Simulation summary

| formula | space group | system | theory | remark | result | lab value |
|---|---|---|---|---|---|---|
| pyrite-type NiSe2 | Pa-3 | - | DFT-LDA | - | formation energy -0.3 eV per atom | formation enthalpy = -109 kJ/mol (give or take 0.044, at 298 K) |
| rock salt INa | - | - | revPBE+D3 | - | static dielectric constant 6 | static permittivity = 7.28 (NaCl structure, 288 K, at 1 MHz) |
| Ta3N5 | Cmcm | - | revTPSS | - | lattice constant a 3.905 Å; lattice constant b 10.239 Å; lattice constant c 10.269 Å | a = 3.893, b = 10.264, c = 10.264 Å (diffraction, on the paper's own axes) |
| chalcopyrite As₂CdGe | I4̄2d, No. 122 | - | r²SCAN | - | elastic constant C33 81.0 GPa; elastic constant C44 42.1 GPa | C33 = 86.6 GPa (single crystal), C44 = 43.2 GPa (single crystal) |
| scheelite-type MoO₄Pb | - | - | r²SCAN | the highest polar mode's | TO phonon at Γ 769 cm⁻¹ | - |
| seligmannite AsCuPbS₃ | - | - | RPBE | - | formation energy -0.3 eV per atom | - |
| Sr2ZnSn2OS6 | P-421m | on the r2SCAN structure | DD-RSH-CAM with spin-orbit coupling | - | calculated least direct gap 3.97 eV | band gap = 3.52 eV |
| spinel Ga₂O₄Zn | - | - | PBE0 | the highest polar mode's | TO phonon at Γ 557 cm⁻¹ | - |
| chalcopyrite GaLiTe₂ | I4̄2d, No. 122 | using the r2SCAN-rVV10 relaxed structure | evGW0 | - | calculated band gap 3.1 eV | band gap = 2.41 eV |
| Cr₂N | P3̄1m, No. 162 | - | revPBE | in its own antiferromagnetic order | magnetic moment 0.0 μB per atom | - |
| CuSO₄·5H₂O | P1̄, No. 2 | - | PBE+D3 | - | spin moment of Cu 0.69 μB | - |
| defect chalcopyrite HgIn₂Te₄ | - | - | r²SCAN | - | volume 36 Å³ per atom | volume = 33.81 Å³/atom (diffraction) |
| Na₆OS₈Si₃ | P2₁/c, No. 14 | - | revTPSS | - | lattice constant a 6.845 Å; lattice constant b 14.448 Å; lattice constant c 17.556 Å; cell angle β 112.15 degrees | - |
| CoTa2O6 | P42/mnm | - | r²SCAN+U | - | calculated band gap 3.1 eV | optical gap = 3.22 eV (taking the gap as direct, at an unstated temperature, by diffuse reflectance, on a powder) |
| orthoferrite FeO₃Tm | - | - | DFT-LDA | 4f levels left out | calculated band gap 0.0 eV | - |
| alpha-BeO₄S | - | - | HSEsol | - | calculated least direct gap 9.31 eV | - |
| RbSc(SeO3)2 | P63mc | - | GGA-PBEsol | - | formation energy -1.8 eV per atom | - |
| BrOTi | Pmmn, No. 59 | - | BEEF-vdW | - | lattice constant a 3.538 Å; lattice constant b 3.856 Å; lattice constant c 8.894 Å | a = 3.487, b = 3.787, c = 8.529 Å (diffraction, on the paper's own axes) |
| gamma-Ge₃N₄ | - | - | OFR2 | - | formation energy -0.1 eV per atom | Ge3N4 (phase not stated): formation enthalpy = -68.2 kJ/mol (298 K) |
| spinel MnFe2O4 | Fd-3m | - | r²SCAN+D4 | - | volume 11 Å³ per atom | volume = 10.96 Å³/atom (diffraction) |
| VCl3 | R-3 | - | rVV10 | - | lattice constant a 5.998 Å; lattice constant c 17.149 Å | a = 6.01, c = 17.34 Å (single crystal) |
| Ba₅In₄S₇Te₄ | Imm2, No. 44 | - | r²SCAN+D4 | - | lattice constant a 4.397 Å; lattice constant b 39.253 Å; lattice constant c 7.389 Å | a = 4.376, b = 39.11, c = 7.345 Å (293 K, diffraction, on the paper's own axes) |
| avicennite (O₃Tl₂) | - | - | optB86b-vdW | - | lattice constant a 10.680 Å | a = 10.543 Å (avicennite, diffraction) |
| pyrite FeS₂ | Pa3̄, No. 205 | - | PBE0 | - | calculated least direct gap 3.50 eV | - |